r²SCAN predicts that Rh2AuSi4 (space group R-3m) has a bulk modulus of 160 GPa.
r²SCAN gives LaSc4In5 (space group P4/mmm) a bulk modulus of 66 GPa.
r²SCAN gives CrMo2S4 (space group C2/c) a bulk modulus of 95 GPa.
r²SCAN gives Ca2InO5Sc (space group Cmc2_1) a bulk modulus of 82 GPa.
r²SCAN gives Zr4Pd2In5 (space group P2/m) a bulk modulus of 100 GPa.
r²SCAN gives Ag2LaMg4 (space group Cmmm) a bulk modulus of 50 GPa.
r²SCAN gives CuFeSn4 (space group I4/mcm) a bulk modulus of 71 GPa.
r²SCAN predicts that As2CaPd7 (space group I4/mmm) has a bulk modulus of 130 GPa.
r²SCAN predicts that ErGa2 (space group P6/mmm) has a bulk modulus of 85 GPa.
r²SCAN predicts that ZnC4O4·2H2O (space group C2/c) has a bulk modulus of 37 GPa.
r²SCAN predicts that NaO6UV (space group P2_1/c) has a bulk modulus of 36 GPa.
r²SCAN gives As2HfO8Sr (space group C2/m) a bulk modulus of 58 GPa.
r²SCAN predicts that AgGeO5Sb (space group C2/c) has a bulk modulus of 117 GPa.
r²SCAN+rVV10 predicts that LiUO2(AsO4)·4H2O (space group P4/n) has a bulk modulus of 32 GPa.
r²SCAN predicts that CoU2S5 (space group C2/c) has a bulk modulus of 76 GPa.
r²SCAN predicts that IrPtRhZr (space group Pmmm) has a bulk modulus of 256 GPa.
r²SCAN+rVV10 predicts that Ba2MnTeSe2 (space group Pnma) has a bulk modulus of 39 GPa.
r²SCAN+U gives layered CrLiO2 (space group R-3m) a bulk modulus of 139 GPa. When it is measured, the bulk modulus is 161 GPa (powder, 300 K, synchrotron X-ray diffraction in a diamond anvil cell with neon).
r²SCAN predicts that Cu2GaAlSe4 (space group I-42m) has a bulk modulus of 72 GPa.
r²SCAN gives CrN2Sr (space group P2_1/c) a bulk modulus of 92 GPa.
r²SCAN+U predicts that Ba3Mo2O9Sc (space group Cm) has a bulk modulus of 157 GPa.
r²SCAN predicts that Ga2LaNiRh (space group P4/nmm) has a bulk modulus of 115 GPa.
r²SCAN predicts that Nb4PtTa4 (space group I4/mmm) has a bulk modulus of 206 GPa.
r²SCAN predicts that CuIrSn2 (space group P-3m1) has a bulk modulus of 115 GPa.
r²SCAN predicts that BaCuMg3 (space group Pm-3m) has a bulk modulus of 33 GPa.
r²SCAN+rVV10 gives Cs3InO3 (space group P2_1/c) a bulk modulus of 36 GPa.
r²SCAN+rVV10 predicts that AuSnSb2 (space group Cmmm) has a bulk modulus of 71 GPa.
r²SCAN predicts that ScNiAl5 (space group P4/mmm) has a bulk modulus of 106 GPa.
r²SCAN predicts that Co2FeMn (space group Imm2) has a bulk modulus of 173 GPa.
r²SCAN gives CaIr2GaGe (space group P4/nmm) a bulk modulus of 146 GPa.
r²SCAN gives Fe4GaNb (space group F-43m) a bulk modulus of 159 GPa.
r²SCAN predicts that La8RuAl2 (space group C2/m) has a bulk modulus of 42 GPa.